Simulation summary

Measurements on Bi3SbO7 (P-1) find a band gap of 2.71 eV (powder, UV-vis diffuse reflectance). When Bi3SbO7 (P-1) is calculated with DFT-HSE06, the calculated lowest direct bandgap is 3.61 eV. We ran DFT-r2SCAN on Ti5Mn7(10-11) (P-3m1, trigonal) and found that its γ_surf is 2.14 J m-2. When the (121) surface of AgInSnS4 (Imma) is calculated with r2SCAN+rVV10, the γ_surf is 0.59 J m-2. When Sr2Sb2O5 (P21/m, monoclinic) is calculated with DFT-HSE06, the formation energy from the elements is -2.15 eV atom⁻¹. We ran DFT-r2SCAN on ZrSi2-type HfSi2 and found that its bulk elastic modulus is 136 GPa. We ran DFT-r2SCAN on a neutral manganese vacancy (V_Mn) in Mn3Pt5 (Cmmm, orthorhombic) (Mn-rich) and found that its formation energy is 2.70 eV. When LaRhZn (Pnma, orthorhombic) is calculated with r2SCAN+rVV10, the formation energy from the elements is -0.69 eV atom⁻¹. We ran r2SCAN+rVV10 on BiTe2 (C2/m, monoclinic) and found that its calculated density is 7.28 g cm⁻³, its formation energy with respect to competing phases is 49 meV per atom and its cohesive energy per atom is 2.67 eV atom⁻¹. When Th4GeAs3(100) (Pm-3m, cubic) is calculated with RPBE (remark: on the Th2GeAs side of (100), next to Ge and Th), the RPBE energy barrier for dissociative chemisorption of N2(g) is 1.08 eV, the activation barrier Ea for N2(ads) dissociation calculated with the RPBE functional is 1.24 eV, the ETS for N2 dissociation in RPBE is 1.079 eV and the DFT-RPBE energy of side-by-side N2 dissociation products is -0.56 eV. When Ti3Fe2Si3 (P63/mcm, hexagonal) is calculated with DFT-r2SCAN, the formation energy from the elements is -0.61 eV atom⁻¹. We ran r2SCAN+D4 on ordered GeTe0.5S0.5 (Pmc21, orthorhombic) and found that its volume is 25.2 Å³ per atom. We ran DFT-r2SCAN on the (210) surface of MnFe3P2 (Pm) and found that its DFT-r2SCAN COOH adsorption energy is -1.74 eV, its DFT-r2SCAN HCOO adsorption energy is -2.34 eV and its r2SCAN adsorption energy difference (COOH minus HCOO) is 0.604 eV. We ran r2SCAN with the RPA's correction on W2CuAl5 (P-4m2) and found that its mean formation energy of a set of vacancies (RPA-corrected) is 1.99 eV. When chalcopyrite MgSiAs2 is calculated with r2SCAN+rVV10, the total magnetic moment per atom is 0.00 Bohr magnetons per atom. When Cd2SiO4 (R-3, rhombohedral) is calculated with DFT-r2SCAN, the volume is 14.2 Å³ per atom. We ran DFT-r2SCAN on LuTiO3Br(001) (C2/m, monoclinic) and found that its semi-local DFT electron affinity (EA) is 4.55 eV and its semi-local DFT ionization potential (IP) is 7.71 eV. When CsTlO2 (R-3m) is calculated with DFT-r2SCAN, the abs(Ec↑ − Ec↓) is 0.00 eV, the CB to CB+1 separation ΔE at the CBM k-point is 3.67 eV, the minimum energy spacing between the highest and second-highest valence bands near the band edge is 0.00 eV, the minimum eigenvalue of the hole effective-mass tensor is 1.50 m_0, the hole effective mass in the heaviest direction is 2.13 m_0 and the energy separation between the VBM and the opposite-spin valence band edge is 0.00 eV. When Ti2NbMo2 (R-3m, rhombohedral) is calculated with DFT-r2SCAN, the volume is 16.4 Å³ per atom. We ran DFT-HSE06 on Sr2GaTaO6 (I4/m, tetragonal) and found that its calculated band gap is 5.69 eV. We ran r2SCAN+rVV10 on Cu2Ga2Te3S(110) (C2, monoclinic) and found that its γ_surf is 0.53 J m-2. We ran r2SCAN, initial state alone on ZrTi4N6 (Cmcm, orthorhombic) (element: N) and found that its average nitrogen 1s XPS binding energy (initial-state estimate) is 396.39 eV and its initial-state ΔEB of N 1s (max − min over sites) is 1.08 eV. When interstitial Ag in Zn2SnSiP4 (I-4) is calculated with the study of a defect in HSE06 (with r2SCAN's lattice and size correction), the donor level below the CBM (HSE06) is 0.10 eV, the HSE06 acceptor ionisation energy of the defect, measured from the top of the valence band is 1.88 eV and the deepest defect level from the nearest band edge (HSE06) is 0.10 eV. We ran r2SCAN for the defects, against the other code's G0W0 band edges on Zn2AlO2N (Cmc21, orthorhombic) and found that its p-type doping limit above the G0W0 VBM is 2.51 eV and its n-type dopability limit EC − EF (EC from one-shot GW) is 0.29 eV. When L12 Pt3Ag (Pm-3m) is calculated with DFT-r2SCAN, the G is 64 GPa and the elastic modulus (E) is 176 GPa. When the (001) surface of MoCr2MnAl2 (P4mm) is calculated with DFT-r2SCAN, the adsorption energy of the undissociated CH4 molecule with the r²SCAN meta-GGA is -0.06 eV. We ran DFT-HSE06 on Ag2HgSiTe3Se (Cm, monoclinic) and found that its calculated lowest direct bandgap is 0.93 eV and its calculated electronic band gap Eg with SOC included is 0.80 eV. When W3Ir29 (Pm-3m, cubic) (no spin) is calculated with DFT-r2SCAN, the calculated density is 22.21 g cm⁻³, the cohesive energy per atom is 7.31 eV atom⁻¹ and the electronic density of states at the Fermi level N(EF) is 0.77 per eV per atom. We ran the study of adsorption in HSE06+D4 (starting from r2SCAN+rVV10's structures) on the (10-2) surface of CsTeSe3 (P21/c) (remark: at this coverage) and found that its adsorption energy of hydrogen from HSE06 with the D4 dispersion correction is 0.67 eV. We ran HSE06+D3 on AlSe (R3m, rhombohedral) and found that its volume is 23.9 Å³ per atom. When a neutral oxygen vacancy (V_O) in Zr3SnO8 (P2, monoclinic) is calculated with DFT-r2SCAN, the net moment change per monovacancy (ΔM_vac) is 0.00 Bohr magnetons. When mullite-type Bi2Fe4O9(110) (on: cation) is calculated with r2SCAN+U (remark: with the H2O split), the ΔE_ads(H2O) at a metal/metalloid cation site is -2.07 eV and the ΔΔE_ads(H2O − NH3) at a metal/metalloid ion site is -0.54 eV. When Ta3W2(105) (I4/mmm, tetragonal) is calculated with DFT-r2SCAN, the work function is 4.87 eV.